Q: What does DFT (r2SCAN) give for Ti2N2O [Cmc21]?
A: The conduction-band effective mass is 0.93 m₀.

Q: What does revPBE give for Fe17Sc2C3 [R-3m, rhombohedral] (+1.2% [0001] uniaxial strain)?
A: The density of states N(E) averaged over approximately E_F ± 0.4 eV is 1.010 states/eV per atom, the spin polarization P close to the Fermi level is -7.52 % and the largest local magnetic moment (spin contribution) is 2.350 μ_B.

Task: estimate the DFT-PBEsol result for Co6Rh [Cmcm, orthorhombic].
Answer: density of states N(E) averaged over approximately E_F ± 0.4 eV 1.205 states/eV per atom, spin polarization P close to the Fermi level -52.94 % and largest local magnetic moment (spin contribution) 1.762 μ_B

Task: estimate the DFT-PBEsol result for IrMg3 [P6_3/mmc, hexagonal] ((0001) plane strained biaxially by +4.5%).
Answer: mean atomic volume 19.7 Å^3/atom
When unstrained IrMg3 (P63/mmc) is measured, the volume is 18.43 Å³/atom (diffraction).

Task: estimate the MACE-MPA-0 (machine-learned potential) result for AlZr2C MAX phase [P6_3/mmc, hexagonal] ((0001) plane strained biaxially by -1%).
Answer: energy relative to the unstrained structure 2.878 meV/atom and half-trace of the in-plane stress tensor (compression negative) -2.720 GPa

Task: estimate the PBE+U result for Al2FeCa2O6 [P1, triclinic].
Answer: formation energy per atom -2.88 eV atom⁻¹

Task: estimate the DFT-PBEsol result for ScIrSb [P-62m].
Answer: lowest zone-center optical phonon frequency (negative if imaginary) -55.07 cm⁻¹

Task: estimate the PET-MAD-S 1.6 (machine-learned potential) result for K6HgTe4 [P63mc].
Answer: arithmetic mean of the Voigt and Reuss shear moduli 6.81 GPa, Hill-averaged Young's modulus 17.75 GPa, single-crystal elastic constant C11 29.56 GPa, single-crystal elastic constant C12 14.48 GPa, single-crystal elastic constant C13 11.24 GPa and single-crystal elastic constant C33 14.53 GPa

Task: estimate the PET-OMat-S (machine-learned potential) result for MgHgPtGd [F-43m, cubic].
Answer: formation energy per atom -0.68 eV atom⁻¹

Task: estimate the DFT-PBEsol result for simple cubic bismuth [Pm-3m, cubic] (remark: doubtful).
Answer: density of states N(E) averaged over approximately E_F ± 0.4 eV 0.637 states/eV per atom

Task: estimate the PBE+D3(BJ) result for LuOBiS2 [P4/nmm, tetragonal] (cell parameters taken from LaOBiS2).
Answer: hole effective mass (harmonic mean over directions) 0.278 m₀

Q: What does TPSS give for CsCl-type ruthenium monosilicide [Pm-3m, cubic]?
A: The formation energy per atom is -0.71 eV atom⁻¹.
As measured, RuSi (phase not stated) has a formation enthalpy of -15.9 kcal/mol (298 K).